r²SCAN predicts that a neutral Bi vacancy defect (Vac$_{Bi}$) in monoclinic NaBiS$_{2}$ [C2/c, #15] (Bi-rich conditions) has an E$_{f}$ of 3.26 eV.

r²SCAN predicts that WC-type NbN has an area-averaged γ of the equilibrium crystal shape (ECS) of 3.03 J m⁻², a flatness of the equilibrium crystal shape of 1, an elongation of the equilibrium crystal shape of 1.12, a sphericity of the equilibrium crystal shape of 0.98 and an energy of formation for a particle 5 nanometres in size of -1.079 eV/atom.

r²SCAN predicts that rhombohedral ZrTe [R-3m, #166] has a density of 6.27 g/cm^3, a signed distance to the hull of all other phases (positive above) of 476 meV atom⁻¹, an E$_{coh}$ of 4.54 eV/atom and a DOS(E$_{F}$) of 0.67 per eV per atom.

r²SCAN predicts that cubic Pd(111) [Fm-3m, #225] has a work function of 5.23 eV. Experimentally, it has a work function of 5.16 eV (single crystal, (111) face).

DD-r²SCANH with spin-orbit coupling predicts that cubic LiInO$_{2}$ [Fd-3m, #227] has a calculated electronic band gap of 5.33 eV. Experiment gives LiInO2 (tetragonal, I41/amd) a band gap of 4.0 eV (powder, UV-vis diffuse reflectance).

r²SCAN+rVV10 gives cubic LiCoGa$_{2}$(110) [Fm-3m, #225] a surface formation energy of 1.27 J m⁻².

r²SCAN gives orthorhombic Fe$_{3}$As [Cmcm, #63] (elements: metals) an E$_{form}$ of the lowest-energy stoichiometric antisite pair of 1.50 eV.

r²SCAN predicts that TlSrVO4 [P212121] has a density of 6.08 g/cm^3, a signed distance to the hull of all other phases (positive above) of -13 meV atom⁻¹ and an E$_{coh}$ of 5.42 eV/atom.

HSE06+D3 predicts that orthorhombic Cs$_{7}$AsS$_{2}$ [Immm, #71] has a formation energy per atom of -0.87 eV/atom.

the study of adsorption in HSE06 (starting from r²SCAN's structures) predicts that triclinic MgNiTi$_{3}$SnO$_{10}$(02-1) [P-1, #2] has an adsorption energy E$_{ads}$ of OH calculated with the HSE06 hybrid functional of 1.72 eV.

r²SCAN gives Re2OsCu [Cmcm] a formation energy per atom of 0.17 eV/atom.

r²SCAN+rVV10 predicts that tetragonal K$_{2}$PbHgTe$_{4}$ [I-42m, #121] has a cell volume per atom of 33.9 Å³ per atom.

r²SCAN+U+rVV10 predicts that rhombohedral TlFe(CO$_{3}$)(SeO$_{3}$) [R-3, #148] has a G-modulus of 23 GPa and a Young's modulus of elasticity of 60 GPa.

r²SCAN predicts that rhombohedral Hf$_{4}$TlInPbB$_{2}$N [R3m, #160] has a density of 12.34 g/cm^3, a signed distance to the hull of all other phases (positive above) of 67 meV atom⁻¹, an E$_{coh}$ of 5.75 eV/atom and a DOS(E$_{F}$) of 0.27 per eV per atom.

r²SCAN predicts that CsTlZrF8 [C2/c] has a self-trapped hole (STH) binding energy of 1.82 eV and a self-trapped hole level depth of 3.87 eV.

r²SCAN gives Ba8Ga4HfTiTe2O24 [C2/m] an electronic contribution to the dielectric constant from r2SCAN of 4.48.

HSEsol gives rhombohedral Cs$_{16}$Ag$_{7}$Bi$_{8}$InBr$_{48}$ [R3, #146] a magnetization M of 0.00 Bohr magnetons per atom.

r²SCAN predicts that rhombohedral ScIrS$_{3}$ [R-3, #148] has a G-modulus of 56 GPa and a Young's modulus of elasticity of 145 GPa.

r²SCAN predicts that orthorhombic PdRhSe$_{2}$S$_{2}$ [Pca2$_{1}$, #29] has a formation energy per atom of -0.38 eV/atom.

r²SCAN predicts that rhombohedral CsHf$_{4}$Zr$_{2}$N$_{7}$ [R-3m, #166] has a G-modulus of 104 GPa and a Young's modulus of elasticity of 263 GPa.

r²SCAN+rVV10 gives monoclinic Cs$_{3}$GeTe$_{3}$ [C2/c, #15] (non-spin-polarized) a density of 4.65 g/cm^3 and an E$_{coh}$ of 3.00 eV/atom.

r²SCAN+rVV10 gives monoclinic BiZn$_{2}$O$_{3}$(OH)$_{3}$ [P2$_{1}$/m, #11] a magnetization M of 0.00 Bohr magnetons per atom.

r²SCAN gives Mo2P [Pnma] a cell volume per atom of 14.7 Å³ per atom.

r²SCAN predicts that tetragonal BaZrSb(001) [P4/nmm, #129] has a work function of 2.00 eV.

r²SCAN gives hexagonal Ir$_{2}$SnSb(11-20) [P-6m2, #187] a work function of 4.74 eV.

r²SCAN gives tetragonal BaAu$_{2}$O$_{4}$ [I4$_{1}$/a, #88] a formation energy per atom of -1.21 eV/atom.

r²SCAN+rVV10 gives triclinic CsKPtTe$_{3}$(001) [P-1, #2] (remark: about 0.4 eV more on a face of like energy) a semilocal IP of 2.99 eV and an electron affinity (semilocal DFT) of 2.13 eV.

r²SCAN+rVV10 gives monoclinic Cd₂RuCl₆ [C2/m] a cell volume per atom of 23.0 Å³ per atom.

r²SCAN predicts that CaBe5N4 [I-4] has an electronic contribution to the dielectric constant from r2SCAN of 5.00.

DD-r²SCANH with spin-orbit coupling gives trigonal Al$_{13}$AsP$_{10}$S$_{3}$ [P3, #143] an energy by which the lowest direct gap exceeds the band gap with the DD-r2SCANH functional of 0.06 eV.

r²SCAN, harmonic gives hexagonal KBa$_{2}$SrRu$_{2}$O$_{9}$ [P6$_{3}$/mmc, #194] a lowest zone-center optical phonon frequency from r2SCAN (imaginary modes shown as negative) of -81 cm-1, a r2SCAN frequency of the highest-lying Γ phonon before the LO-TO correction of 820 cm-1, a lowest r2SCAN vibrational frequency among modes that double the unit cell (negative for an imaginary mode) of -69 cm-1, a largest imaginary phonon frequency (r2SCAN, given as negative, 0 if none) of -81 cm-1 and a maximum phonon frequency (r2SCAN) of 820 cm-1.

r²SCAN gives the (0001) surface of Ti9Sn4C6 [P-3m1] a surface formation energy of 0.64 J m⁻².